DFT results

| Crystal | Symmetry | Case | Method | Remark | Result | experiment |
|---|---|---|---|---|---|---|
| cubic Pd$_{3}$Au | Pm$\bar{3}$m | on the lattice of Cu3Au | EAM (force field) | - | lowest zone-centre optic mode frequency (negative when imaginary) 150.0 cm^-1 | - |
| BAs | - | sheet | PET-OMat-S (machine-learned potential) | - | lowest zone-centre optic mode frequency (negative when imaginary) 171.7 cm^-1 | - |
| rhombohedral Li$_{2}$NbBiO$_{6}$ | R$\bar{3}$ | - | PBE | - | lowest zone-centre optic mode frequency (negative when imaginary) 116.3 cm^-1 | - |
| trigonal TiS$_{2}$ | P$\bar{3}$m1 | +3% biaxial strain in the (0001) plane | r2SCAN+rVV10 | - | lowest zone-centre optic mode frequency (negative when imaginary) 130.8 cm^-1 | - |
| ZrO2 | P42/nmc | at 5 GPa | PET-OMat-S+D3(BJ) (machine-learned potential) | - | lowest zone-centre optic mode frequency (negative when imaginary) 137.3 cm^-1 | - |
| trigonal Mg$_{2}$SiO$_{4}$ | P$\bar{3}$m1 | +1.5% biaxial strain in the (10-10) plane | PET-OMat-S+D3(BJ) (machine-learned potential) | - | lowest zone-centre optic mode frequency (negative when imaginary) 138.7 cm^-1 | - |
| trigonal Te | - | -1.6% biaxial strain in the (0001) plane | rev-vdW-DF2 | - | lowest zone-centre optic mode frequency (negative when imaginary) 79.33 cm^-1 | - |
| tetragonal Sr$_{2}$PbSnF$_{8}$ | P4mm | - | SevenNet-l3i5+D3(BJ) (machine-learned potential) | - | lowest zone-centre optic mode frequency (negative when imaginary) -43.95 cm^-1 | - |
| tetragonal MgCdSn$_{2}$As$_{4}$ | I$\bar{4}$ | - | PET-OMat-S+D3(BJ) (machine-learned potential) | - | lowest zone-centre optic mode frequency (negative when imaginary) 39.51 cm^-1 | - |
| monoclinic Pb$_{6}$Hg$_{2}$S$_{3}$Se$_{5}$ | Pm | - | PET-OMAD-S (machine-learned potential) | - | lowest zone-centre optic mode frequency (negative when imaginary) 14.19 cm^-1 | - |
| PtSe$_{2}$ | - | 2D slab | PBEsol | - | lowest zone-centre optic mode frequency (negative when imaginary) 177.9 cm^-1 | - |
| cubic CeOS | F$\bar{4}$3m | - | PBE | - | lowest zone-centre optic mode frequency (negative when imaginary) 116.0 cm^-1; optical birefringence (extraordinary minus ordinary) 0.000 | - |
| tetragonal CoCuAl$_{2}$ | P4/mmm | at 4 GPa | PBE | - | lowest zone-centre optic mode frequency (negative when imaginary) 158.1 cm^-1 | - |
| orthorhombic WMo$_{3}$S$_{8}$ | Pmm2 | - | GFN1-xTB (tight binding) | doubtful: it relaxed to a cell whose proportions differ from the given one's by over 8% | lowest zone-centre optic mode frequency (negative when imaginary) 21.63 cm^-1 | - |
| CsRbMg2I6 | P-6m2 | - | PET-MAD-S 1.6+D3(BJ) (machine-learned potential) | - | lowest zone-centre optic mode frequency (negative when imaginary) 24.05 cm^-1 | - |
| cubic perovskite PbZrO$_{3}$ | - | - | PBE | doubtful | lowest zone-centre optic mode frequency (negative when imaginary) -126.3 cm^-1 | - |
| trigonal InGaN$_{2}$ | P3m1 | - | vdW-DF-C09 | - | lowest zone-centre optic mode frequency (negative when imaginary) 101.2 cm^-1 | - |
| hexagonal Na$_{2}$AlBC$_{2}$ | P$\bar{6}$m2 | - | PBEsol | - | lowest zone-centre optic mode frequency (negative when imaginary) 112.9 cm^-1 | - |
| rhombohedral MgGeN$_{2}$ | R3m | -0.75% biaxial strain in the (0001) plane | PBEsol | - | lowest zone-centre optic mode frequency (negative when imaginary) 147.4 cm^-1 | - |
| 4H-SiC | - | -0.75% biaxial strain in the (0001) plane | PBE | - | lowest zone-centre optic mode frequency (negative when imaginary) 190.7 cm^-1; direction-averaged optical dielectric constant 7.096 | unstrained SiC (4-layer polytype, P63mc): electronic permittivity = 6.56 (in the basal plane, long-wavelength limit of Cauchy fit to measured indices) |
| cubic HfAl$_{2}$ | Fd$\bar{3}$m | - | PBE | - | lowest zone-centre optic mode frequency (negative when imaginary) 113.1 cm^-1 | - |
| tetragonal Zr$_{2}$AgNi | P4/mmm | - | EAM (force field) | doubtful: it relaxed to a cell whose proportions differ from the given one's by over 8% | lowest zone-centre optic mode frequency (negative when imaginary) 105.2 cm^-1 | - |
| tetragonal Al$_{2}$PSb | P$\bar{4}$m2 | - | PBEsol | - | lowest zone-centre optic mode frequency (negative when imaginary) 92.16 cm^-1 | - |
| cubic GaSb | - | +1.5% uniaxial strain along [111] | LDA | - | lowest zone-centre optic mode frequency (negative when imaginary) 222.3 cm^-1 | - |